We ran HSE06 hybrid DFT on Zn3V2O8 (R-3m) and found that its theoretical lowest direct band-gap energy E_dir is 4.643 eV. As measured, Zn3V2O8 (Cmce) has a band gap of 2.96 eV (powder, UV-vis absorption edge with integrating sphere).